Calculated properties

Compound  Symmetry  System  Method  Remark  Result  experiment
Zr3VAu2  Cm, no. 8  -  HSE06  -  V/N 19.4 Å^3/atom  -
Pb2SnCdTe4  R-3m, no. 166  -  PBEsol  -  E_form -0.32 eV atom⁻¹  -
PuIr3B2  P6/mmm, no. 191  -  PBEsol  -  D(E) averaged from about 0.2 eV below to about 0.2 eV above E_F 1.075 states/eV per atom; spin polarization near the Fermi level 87.85 %; polycrystalline shear modulus in the Voigt-Reuss-Hill approximation 136.9 GPa; Hill Young's modulus E_H 351.6 GPa; elastic stiffness coefficient c11 433.7 GPa; elastic stiffness coefficient c12 160.9 GPa  -
Sc2AuAl  P4/mmm, no. 123  on the lattice of Sc2AuIn  PBEsol  -  D(E) averaged from about 0.2 eV below to about 0.2 eV above E_F 0.688 states/eV per atom; mean carrier speed at the Fermi energy 3.523 10⁵ m/s  -
ZrGa  Cmcm, no. 63  -  HSE06  -  V/N 19.2 Å^3/atom  ZrGa (I41/amd): volume = 19.20 Å³/atom (diffraction)
Mo4TiSSe9  P3m1, no. 156  -  rVV10  -  E_form -0.55 eV atom⁻¹  -
AgAu3Sb  C2/c  -  HSE06  -  D(E) averaged from about 0.2 eV below to about 0.2 eV above E_F 0.297 states/eV per atom  -
C32H22O2  P21/c  -  HSE06+D3  -  distance from oxygen to the closest atom in its first coordination shell 1.360 Å; maximum first-shell bond length around oxygen 1.366 Å  -
Au2CdSnS4  I-42m, no. 121  -  r²SCAN  doubtful  lattice parameter c 11.51 Å  -
TaNb2Co8Al  R3m, no. 160  +1% uniaxial strain along [0001]  PBEsol  -  D(E) averaged from about 0.4 eV below to about 0.4 eV above E_F 1.341 states/eV per atom; highest spin magnetic moment among all atomic sites 0.008 μB; strain energy E_s 1.200 meV/atom; σ_uniaxial (tensile > 0) 3.256 GPa  -
Pd4Sn2BiSb  F222, no. 22  -  r²SCAN  -  V/N 21.2 Å^3/atom  -
CsEuTe2  P63/mmc  +1.2% uniaxial strain along [0001]  v2-sregTM  -  D(E) averaged from about 0.2 eV below to about 0.2 eV above E_F 1.103 states/eV per atom; spin polarization near the Fermi level 80.72 %; highest spin magnetic moment among all atomic sites 6.282 μB  -
LaTiO3  Imma, no. 74  -  r²SCAN  -  D(E) averaged from about 0.2 eV below to about 0.2 eV above E_F 0.468 states/eV per atom; polycrystalline shear modulus in the Voigt-Reuss-Hill approximation 56.68 GPa; Hill Young's modulus E_H 154.8 GPa; Poisson's ratio (Hill) 0.366; v_L (polycrystal) 6.482 km/s; transverse sound velocity v_t of the polycrystalline aggregate 2.983 km/s  -
Mg3Zn3S4Se2  P3m1, no. 156  -  HSE06  -  E_form -1.19 eV atom⁻¹  -
TiTa4  Fmmm, no. 69  -  r²SCAN  -  D(E) averaged from about 0.2 eV below to about 0.2 eV above E_F 1.471 states/eV per atom  -
Co2Pt2Ni  Imm2, no. 44  -1.5% biaxial strain in the (001) plane  PBEsol  -  lattice parameter a 2.594 Å; unit-cell edge length b 3.507 Å; lattice parameter c 13.54 Å; mass density 15.28 g/cm3; mean distance to the closest neighbouring atom 2.463 Å; distance from nickel to the closest atom in its first coordination shell 2.368 Å  -
C4H12Br4FeP  F-43m, no. 216  -  rVV10  -  calculated bandgap 0.98 eV  -
Hf4Ta4MnRu7  P-43m, no. 215  -  PBEsol  -  V/N 15.8 Å^3/atom  -
Gd3Cu3Ga8  Immm  -  PBE+U  -  V/N 18.2 Å^3/atom  -
Ba2Lu2O5  Ima2  -0.75% biaxial strain in the (100) plane  PBEsol  -  effective mass of electrons 0.47 m_e  -
TiTa4Mo  F-43m  -  PBEsol  -  Poisson's ratio (Hill) 0.367; v_L (polycrystal) 4.419 km/s; transverse sound velocity v_t of the polycrystalline aggregate 2.026 km/s; Debye temperature from elastic constants 259.7 K  -
HfZrN2  P-6m2, no. 187  -  PBEsol  doubtful  mean carrier speed at the Fermi energy 4.798 10⁵ m/s  -
Cu2HgGeSe2Te2  Amm2  -  PET-MAD-S 1.6 (machine-learned potential)  -  E_form -0.21 eV atom⁻¹  -
Co2B  I4/mcm, no. 140  +2.4% biaxial strain in the (001) plane, other dimensions held  r²SCAN  -  net magnetic moment μ 0.92 μ_B/atom  unstrained Co2B (Al2Cu type, I4/mcm): saturation moment per atom = 0.507 μB (bulk magnetic measurements)
Cd5Hg2STe6  Cm, no. 8  +2.4% biaxial strain in the (001) plane  r²SCAN  -  V/N 34.4 Å^3/atom  -
La2Mn2Al2C  C2/m, no. 12  spins ferromagnetic  BEEF-vdW  -  net magnetic moment μ 0.43 μ_B/atom  -
BaMgGa4  P6/mmm  -  LDA  -  calculated bandgap 0.00 eV  -
Ti2AuAl  I4/mmm, no. 139  -  LAK  -  D(E) averaged from about 0.2 eV below to about 0.2 eV above E_F 1.213 states/eV per atom; mean carrier speed at the Fermi energy 3.049 10⁵ m/s  -
Ba3NbFe2S9  P-3m1, no. 164  at 0.5 GPa  PBEsol  -  D(E) averaged from about 0.4 eV below to about 0.4 eV above E_F 0.556 states/eV per atom; spin polarization near the Fermi level -31.65 %; highest spin magnetic moment among all atomic sites 2.624 μB  -
CClN  R3m, no. 160  -  HSE06+D3  -  calculated bandgap 7.43 eV  -
NiAl2  Fm-3m, no. 225  on the lattice of NiSi2  PBEsol  -  B_0 202 GPa  -
BiTe  Fm-3m  +0.75% biaxial strain in the (001) plane  GFN1-xTB (tight binding)  -  strain energy E_s 2.513 meV/atom; ⟨σ_∥⟩ (tension positive) 1.576 GPa  -